Calculated properties

crystal; symmetry; case; observed; method; remark; heat of formation [eV per atom]
YRuIrSi2; I-4m2, no. 119; -; -; optB86b-vdW; doubtful: it includes the strain energy of another functional's geometry; -1.01
ZrTi3Te8; R-3m, no. 166; nanosheet, 1-layer slab; -; HSE06+D3(BJ); doubtful: it includes the strain energy of another functional's geometry; -0.65
TiGeTe4; Cmc21; -; -; DFT (LDA); doubtful: it includes the strain energy of another functional's geometry; -0.37
Y5Ir2Sb; I4/mcm; -; -; DFT (r2SCAN); -; -0.93
NiCu3; Pmmn, no. 59; -; -; r2SCAN+rVV10; -; 0.04
ScCu3Ga2; P63/mmc; -; -; MACE-MPA-0 (machine-learned potential); -; -0.31
Nb3Te5Se; Cm, no. 8; -; -; DFT (LDA); -; -0.53
LuScTa2O8; P2, no. 3; -; -; DFT (r2SCAN); -; -3.52
silver orthothioarsenite; R3c, no. 161; -; formation enthalpy = -121.4 kJ/mol (powder, 298 K, EMF with solid electrolyte); AM05; doubtful: it includes the strain energy of another functional's geometry; -0.04
PdPt3Cu4; Im-3m, no. 229; -; -; RPA@r2SCAN; -; -0.15
Ni2Co5Ru3; Amm2, no. 38; -; -; DFT-PBEsol; -; 0.12
Ba3SrIr4; Pm, no. 6; -; -; BEEF-vdW; -; -0.27
Zr4ZnSb; P4/mcc, no. 124; -; -; DFT (r2SCAN); -; -0.42
PdNi5; P-6m2; -; -; MACE-MPA-0 (machine-learned potential); -; 0.08
strontium orthogermanate; P2_1/c, no. 14; -; -; DFT (r2SCAN); -; -2.78
TiV3Mo4Pd4; I4mm, no. 107; -; -; DFT (LDA); doubtful: it includes the strain energy of another functional's geometry; -0.21
Rb2TiF5; Immm, no. 71; -; -; hybrid DFT (HSE06); doubtful: it includes the strain energy of another functional's geometry; -3.32
W2MoN3; P-6m2; -; -; PET-MAD-S 1.6 (machine-learned potential); -; -0.28
Hf4ZrS4Se6; Cm, no. 8; -; -; HSE06+D3(BJ); doubtful: it includes the strain energy of another functional's geometry; -1.66
Sc2Mn2CSi2; I4/mmm, no. 139; -; -; DFT-PBEsol; -; -0.67
Ti6Pt7Al16; Fm-3m; -; -; rVV10; doubtful: it includes the strain energy of another functional's geometry; -0.74
BeHg2Te3; P3m1, no. 156; -; -; DFT (r2SCAN); -; -0.20
Mg4NiPtS8; C2/m, no. 12; -; -; DFT-PBEsol; -; -0.83
K2CdGeO4; I-4; -; -; vdW-DF2; doubtful: it includes the strain energy of another functional's geometry; -1.78